{"formula": "Al2 Ga1 In1 N8 Sc4", "sg": "P2/m", "case": "uniaxially strained by +1% along [010]", "xc": "PET-MAD-S 1.6+D3(BJ) (machine-learned potential)", "volume per atom [Å^3/atom]": 10.5}
{"formula": "Ca3 S1 Se2", "sg": "P-6m2", "case": "P-6m2-type order, 25% pairs of dissimilar atoms", "xc": "PET-MAD-S 1.6+D3(BJ) (machine-learned potential)", "E_rel (reference: P-6m2 ordering, 38% unlike pairs) [meV atom⁻¹]": -8.775}
{"formula": "As1 Br1 Mg2", "sg": "R3m", "case": "pressurized to 8 GPa", "xc": "PET-OMat-S (machine-learned potential)", "frequency of the lowest Γ-point optical mode (negative values denote imaginary frequencies) [cm-1]": 54.37}
{"formula": "europium zinc selenide Eu2ZnSe3", "sg": "I4/mmm", "xc": "rev-vdW-DF2", "ρ [g/cm3]": 6.453, "nearest-neighbor distance averaged over all atoms [Å]": 2.929, "lattice parameter along the a axis [Å]": 4.139, "lattice parameter c [Å]": 18.21, "mean distance d_avg of the 6 nearest atoms from the Eu site [Å]": 2.956}
{"formula": "titanium tungsten oxide TiWO5", "sg": "I4mm", "case": "pressurized to 8 GPa", "xc": "DFT (PBEsol)", "remark": "doubtful", "electron effective mass [m0]": 0.36}
{"formula": "2H beta-GaSe", "xc": "r2SCAN+D3(BJ)-ATM", "calculated min. direct gap [eV]": 1.508, "lab value": "smallest direct gap = 1.97 eV (powder, diffuse reflectance)"}
{"formula": "niobium oxide NbO2", "sg": "C2/m", "xc": "DFT (r2SCAN)", "DOS within ~0.4 eV of EF [states/eV per atom]": 0.267}
{"formula": "t-ZrO2", "xc": "SevenNet-0+D3(BJ) (machine-learned potential)", "heat of formation [eV/atom]": -3.41, "lab value": "ZrO2 (phase not stated): formation enthalpy = -260 kcal/mol"}
{"formula": "Al2 As1 Sb1", "sg": "R3m", "xc": "PBE+D3", "orientationally averaged effective hole mass (harmonic average) [m0]": 0.193, "Voigt–Reuss–Hill shear modulus [GPa]": 34.75, "E_VRH [GPa]": 87.14, "C11 [GPa]": 110.3, "C12 [GPa]": 35.00}
{"formula": "Co2Cu", "sg": "I4/mcm", "xc": "DFT (PBE)", "remark": "doubtful: it includes the strain energy of another functional's geometry", "heat of formation [eV/atom]": 0.42}
{"formula": "C1 O2", "sg": "Ima2", "xc": "HSE06@PBE", "calculated band gap [eV]": 9.44}
{"formula": "titanium oxide TiO2", "sg": "P3_121", "case": "uniaxially strained by +0.5% along [0001]", "xc": "PET-MAD-S 1.6+D3(BJ) (machine-learned potential)", "volume per atom [Å^3/atom]": 19.6, "lab value": "unstrained TiO2 (P42/mnm): volume = 10.41 Å³/atom (diffraction)"}
{"formula": "Mo4 S1 Se7", "sg": "Cm", "case": "under biaxial strain of +0.8% in the (100) plane", "xc": "GLLB-SC", "calculated band gap [eV]": 1.10}
{"formula": "V3C2F", "sg": "P-4m2", "xc": "PET-OMat-S (machine-learned potential)", "remark": "without LO-TO splitting", "highest phonon wavenumber at q = 0 (without LO–TO splitting) [cm-1]": 553}
{"formula": "VTi2ZrN4", "sg": "P2/m", "case": "-1% biaxial strain in the (010) plane", "xc": "DFT (PBE)", "DOS within ~0.2 eV of EF [states/eV per atom]": 0.405, "spin polarisation of the electronic states near the Fermi level [%]": -0.65, "maximum atom-resolved spin moment [μB]": 1.276}
{"formula": "vanadium niobium oxide VNbO4", "sg": "Pmma", "case": "uniaxially strained by +3% along [010], zero transverse strain", "xc": "DFT (PBE)", "net spin moment [μB/atom]": 0.27}